Crystal & Symmetry & System & Method & Remark & Calculated minimum direct band gap [eV] & observed \\
\hline
tetragonal Pb2MgSeTe2 & No. 107 & (110) surface plane, slab thickness = 12.6 Å & HSE06@PBE & - & 1.792 & - \\
monoclinic In2AlP3 & No. 9 & - & r²SCAN & - & 1.894 & - \\
monoclinic WMoTe4 & No. 8 & free-standing 2D crystal, 1 monolayer & AM05 & - & 1.193 & - \\
monoclinic HfSnS2Se2 & No. 10 & - & HSEsol & doubtful: the gap is so narrow that the bands may be crossed or inverted & 0.737 & - \\
tetragonal stannic oxide & No. 137 & (100) surface plane, slab thickness = 10.8 Å & HSE06 & - & 1.786 & bulk SnO2 (P42/mnm): band gap 3.6 eV (300 K, optical) \\
Pb4SnSe5 & I4/mmm & - & HSE06 & doubtful: the k-points may have missed a band edge, or a crossing of bands & 0.366 & - \\
CdHgZnTe3 & Cm & - & HSE06@PBE & - & 0.872 & - \\
LiAgF2 & Pmn21 & (110) surface, 8.5 Å film & WC & - & 1.816 & - \\
monoclinic HfZr2Se6 & No. 12 & free-standing 2D crystal, 2-layer & GLLB-SC & - & 1.153 & - \\
LaBiOSe2 & P4/nmm & (100) surface, 8.2 Å film & HSE06@PBE & - & 1.517 & - \\
orthorhombic titanium orthosilicate & No. 31 & (010) surface plane, slab thickness = 9.0 Å & PBE & - & 3.112 & - \\
trigonal CdHgBe2S4 & No. 156 & - & HSE06@PBE & - & 1.896 & - \\